PET-OMat-S (machine-learned potential) gives HfV2Ta6C6 [Immm] a compression modulus of 232 GPa.

r2SCAN gives Pb4Cd3S5Te2 [Cm] a formation enthalpy of -0.60 eV per atom.

Measurements on CsAlCl4 (Pnma) find a volume of 32.35 Å³/atom (diffraction). HSE06 predicts that cesium aluminum chloride (CsAlCl4) [Pnma] has a volume of 34.6 A^3/atom.

r2SCAN gives a neutral C vacancy in Zr3AlC [Cmcm] (30-atom cell) a DOS near E_F (about ±0.4 eV) of 0.703 states/eV per atom.

r2SCAN predicts that substitutional Ni on the Fe site in TaFe4Rh [F-43m] (1 in 16) (remark: doubtful: it includes the strain energy of another functional's geometry) has a substitutional energy of -0.29 eV.

r2SCAN+SOC predicts that In substituting for Au in Ba2AuAg3Sn4 [P-4m2] (1 in 4) (remark: doubtful: it includes the strain energy of another functional's geometry) has a substitutional energy of 0.10 eV.

r2SCAN gives the (001) surface of Ba2CuO4 [I4/mmm] (6.4 Å film) a work function φ of 3.24 eV.

WC predicts that the (001) surface of BaSr2Pd [Cmcm] (15.5 Å film) has a DOS near E_F (about ±0.2 eV) of 0.736 states/eV per atom.

In experiments on undoped In2Ge2O7 (C2/m), the band gap is 4.43 eV. mBJ predicts that substitutional Bi on the In site in indium germanate (In2Ge2O7) [I4_1/amd] (1 in 8) has a calculated widest band gap in the vicinity of the Fermi level of 3.139 eV and a calculated HOMO-LUMO energy gap ΔE_HL of 3.139 eV.

HSE06 gives the (110) surface of VMo4Ir5 [P4/mmm] (5.8 Å film) a DOS near E_F (about ±0.2 eV) of 0.759 states/eV per atom.

PET-OMat-S (machine-learned potential) gives Au substituting for Co (site 1 of 4) in Co4Si5 [P21/m] (1 in 16) a substitutional energy of 1.70 eV.

r2SCAN+D3(BJ) predicts that substitutional Re on the Ge site (site 2 of 3) in IrGe4 [P3_121] (1 in 24) has a DOS near E_F (about ±0.4 eV) of 0.297 states/eV per atom.

MACE-MPA-0 (machine-learned potential) predicts that a neutral W vacancy in V2WFe [Fm-3m] (32-atom cell, from the pure elements) has a formation energy of 1.89 eV.

PET-MAD-S 1.6+D3(BJ) (machine-learned potential) predicts that Zr2SSe3 [Pmn21] has a lowest Γ-point phonon frequency excluding acoustic modes (imaginary reported as negative) of 18.63 1/cm.

PBEsol gives the (100) surface plane of ZrTi4Ir [C2/m] (12.1 Å film) a DOS near E_F (about ±0.2 eV) of 1.524 states/eV per atom.

HISS predicts that the (110) surface plane of Pt5PdZn4 [P4/mmm] (7.9 Å film) has a DOS near E_F (about ±0.2 eV) of 0.225 states/eV per atom.